Compound  Symmetry  Case  Theory  Average volume per atom [Å³ per atom]  measured
GaAlN2  R3m  -  GGA-PBE  11  -
AuTe2Cl  Cmcm  under 1.5 GPa  PET-OMAD-S (machine-learned potential)  25  AuTe2Cl (Cmcm) at ambient pressure: volume = 26.16 Å³/atom (diffraction)
NaBiTe2  R-3m  -  GGA-PBE  34  -
SnCuPF  P4/mmm  -  PET-MAD-S 1.6 (machine-learned potential)  17  -
Rb2CoP2O7  Cc  -  PBE+U  18  -
β-MoSi2  P6222  -  LDA  13  MoSi2 (I4/mmm): volume = 13.42 Å³/atom (diffraction)
NbSi5C6  P3m1  -  r²SCAN  11  -
In2GaP2As  Imm2  +1.5% biaxial strain in the (001) plane  PET-MAD-S 1.6+D3(BJ) (machine-learned potential)  25  -
Rh  Fm-3m  -  GGA-PBE  14  volume = 13.75 Å³/atom (diffraction)
TaW2MoC4  Amm2  -  PET-OMat-S (machine-learned potential)  11  -
FeB  Pnma  uniaxial strain ∥ [001]: +1%  GGA-PBEsol  8  unstrained FeB (Pnma): volume = 8.23 Å³/atom (300 K, diffraction)
BiSb  R3m  +3% (11-20) biaxial strain  PET-OMat-S (machine-learned potential)  36  -
Sr4HgCdGe2  R-3m  under 2 GPa  PET-MAD-S 1.6 (machine-learned potential)  29  -
Sr2TiNbO6  I4/m  -2% uniaxial strain along [100]  MACE-MPA-0 (machine-learned potential)  13  -
rutile TiO2  -  +3% (001) biaxial strain  GFN1-xTB (tight binding)  10  unstrained TiO2 (P42/mnm): volume = 10.41 Å³/atom (diffraction)
In2GaAlAs4  R3m  -  GFN1-xTB (tight binding)  25  -
Y2Sc2InN5  R3m  -1.5% biaxial strain in the (11-20) plane  PET-OMat-S (machine-learned potential)  13  -
Mg2Zn2S3Se  P1  P1 atomic arrangement with 67% mixed pairs  r²SCAN  22  -
Ti2MoN3  P-3m1  -  SevenNet-0 (machine-learned potential)  10  -
Nb3MoRu5Co3  Pmm2  -  GGA-PBE  14  -
Ti2W2Cu  Cm  uniaxial strain ∥ [010]: +2%  MACE-MPA-0 (machine-learned potential)  15  -
CuAu-I ordered InGaAs2  P-4m2  +1.5% (001) biaxial strain  SCAN  26  -
ScGaO3  C2/m  uniaxial strain ∥ [100]: -1%  GGA-PBEsol  12  -
TiMo2NbS8  P3m1  -  GFN1-xTB (tight binding)  17  -
MgZn4S3Se2  R3m  -  PET-MAD-S 1.6 (machine-learned potential)  21  -
HfZrN2  P4/mmm  -  r²SCAN  12  -
NbTiO4  Pmn2_1  -  PET-MAD-S 1.6 (machine-learned potential)  11  -
beta-HgS  F-43m  -  r²SCAN+D3(BJ)  26  volume = 25.05 Å³/atom (diffraction)
AlCu  R-3m  -  PET-OMAD-S (machine-learned potential)  13  AlCu (C2/m): volume = 14.03 Å³/atom (diffraction)
CuIn2  Amm2  under 1.5 GPa  GGA-PBE  22  -
ZrSiTe  P4/nmm  -  GGA-PBEsol  21  volume = 21.58 Å³/atom (diffraction)
PbGe2Se3  P-3m1  -  r²SCAN  25  -